Crystal	Space group	Case	Theory	Remark	Result	experiment
ZnHgS2	Cm, No. 8	under biaxial strain of +0.75% in the (010) plane	r2SCAN	-	average volume per atom 22.8 Å^3/atom	-
Zr2TiO6	P-3m1	-	PBE	-	average volume per atom 10.5 Å^3/atom	-
InScAlN3	P3m1, No. 156	-	PBE	-	B0 197 GPa	-
NiPtFe6	P4/mmm, No. 123	-	SevenNet-0 (machine-learned potential)	doubtful: it relaxed to a cell whose proportions differ from the given one's by over 8%	B0 264 GPa	-
AlGaP2	P3m1, No. 156	ε_[11-20] = +1.5%, uniaxial	PBE	-	⟨ε⊥⟩ -0.342 %	-
MoW3O12	P4mm, No. 99	under 12 GPa	LDA	doubtful: the gap is so narrow that the bands may be inverted	mh* (harmonic average over directions) 1.546 m_0	-
tetragonal YLiO2	I41/amd, No. 141	-	PBEsol	-	E_form -3.02 eV per atom	-
rock-salt cesium fluoride	Fm-3m, No. 225	under biaxial strain of +3% in the (001) plane	PBEsol+D3	without LO-TO splitting	top zone-centre optical mode 150 cm^-1	CsF (Fm-3m): highest zone-centre phonon = 127 cm⁻¹ (film, far-infrared transmission)
gold(I) bromide (AuBr)	-	freestanding sheet	LDA	-	electron affinity χ 3.47 eV	-
ZrNiLi2O4	C2/m, No. 12	[010] axis strained by -2.4%, remaining dimensions unchanged	MACE-MPA-0 (machine-learned potential)	-	strain energy 4.466 meV per atom; stress along the uniaxial loading direction (positive for tension) -5.862 GPa	-
Mn2CaPAs	P3m1, No. 156	under 2 GPa	MACE-MPA-0 (machine-learned potential)	-	average volume per atom 17.5 Å^3/atom	-
GaBN2	R3m	-	PET-OMat-S (machine-learned potential)	without LO-TO splitting	top zone-centre optical mode 1051 cm^-1	-
Sn2SiGe3	P3m1	-	LDA	-	average volume per atom 25.8 Å^3/atom	-
Ta2ZrC3	P-3m1, No. 164	under biaxial strain of +2.4% in the (0001) plane	r2SCAN	-	average volume per atom 12.1 Å^3/atom	-
SnRb2O2	P212121, No. 19	under biaxial strain of -1.5% in the (001) plane	PBE0@PBE	-	calculated direct gap Eg,dir 3.861 eV	-
Al2SrB2O7	R32, No. 155	-	PW91	-	E_form -2.96 eV per atom	-
Pd5Fe4Mn	P2/m, No. 10	keeping the MnFe4Ni5 lattice	PBEsol	-	net magnetization 1.31 μB per atom	-
ReSSe	-	freestanding sheet	r2SCAN	doubtful	work function φ 4.22 eV	-
AlGaIn2O6	P-6m2, No. 187	under biaxial strain of +2.4% in the (0001) plane	PBE+D3(BJ)	-	strain energy 11.22 meV per atom; avg. in-plane stress (+ = tension) 6.122 GPa	-
ScSbSeTe2	-	freestanding sheet, uniaxial ε = -0.5% along the shortest lattice translation	HSE06	doubtful	ionisation energy 6.22 eV	-
calcite-type cobalt carbonate	-	ε_[0001] = +3%, uniaxial	HSE06	-	calculated band gap 4.64 eV	-
RhCuAl3	P-3m1	-	PBE	-	D_calc 5.330 g/cm³; mean NN distance 2.494 Å; cell length a 4.168 Å; unit-cell edge length c 10.25 Å; Rh-site bond length averaged over the 11 nearest neighbours 2.635 Å	-
Al3In3N4As2	P3m1, No. 156	under biaxial strain of -0.75% in the (0001) plane	r2SCAN	-	electronic DOS in a window of about ±0.4 eV centered on the Fermi energy 0.057 states/eV per atom; strain energy 1.501 meV per atom; avg. in-plane stress (+ = tension) -1.683 GPa	-
TaNbO5	P21/m	at 8 GPa	PET-OMat-S (machine-learned potential)	-	average volume per atom 13.8 Å^3/atom	-
cubic lanthanum titanium trioxide	Pm-3m, No. 221	-	PBE	-	average volume per atom 12.4 Å^3/atom	volume = 12.05 Å³/atom (diffraction)
CuAu-type GaInP2	-	-	GFN1-xTB (tight binding)	-	average volume per atom 24.1 Å^3/atom	-
SnHf3O8	I-42m, No. 121	-	r2SCAN	-	average volume per atom 11.2 Å^3/atom	-
Ga2In2SSe3	P3m1, No. 156	ε_[11-20] = -2%, uniaxial	PBE+D3(BJ)	-	⟨ε⊥⟩ 0.457 %	-
Hf3Pt2Si3	Cmcm	-	PW91	-	electronic DOS in a window of about ±0.4 eV centered on the Fermi energy 0.405 states/eV per atom	-
orthorhombic SiS2	Ibam	-	LDA	-	mh* (harmonic average over directions) 1.448 m_0	-
Ni2K2Rb4O5	P42/mnm, No. 136	-	PBE+U	-	E_form -1.24 eV per atom	-
magnesium phosphide (Mg3P2)	P-3m1, No. 164	-	PBEsol+D3(BJ)	-	me* 0.33 m_0	-